cubic Ca3NSb in Pm-3m (-1% isotropic strain within the (111) plane) was studied in PBE, where its electron band mass equals 0.14 mₑ.

Within PBE, δ′-NbN in P63/mmc is found to have a V/N of 10.7 Å^3/atom. Measurements on it find a volume of 10.55 Å³/atom (diffraction).

Ta3Mo in Fm-3m was studied in PET-OMAD-S (machine-learned potential), where its transverse acoustic velocity vT in polycrystalline form equals 1.488 km s⁻¹ and its Debye temperature from elastic constants equals 195.6 K.

D022 TaAl3 in I4/mmm (-3.6% biaxial strain in the (110) plane) was studied in PBEsol, where its lattice parameter along the a axis equals 3.786 Å, its unit cell dimension c equals 8.195 Å, its mass per unit volume equals 7.413 g cm⁻³, its mean nearest-neighbour distance equals 2.610 Å, its shortest Ta–neighbor distance in the first coordination shell equals 2.610 Å and its distance from Ta to its farthest first-shell neighbor equals 2.789 Å. Experimentally, unstrained TaAl3 (I4/mmm) has a density of 7.02 g/cm³ (given as specific gravity). Experimentally, unstrained TaAl3 (D0_22 type, I4/mmm) has a = 5.433 Å (larger face-centred cell).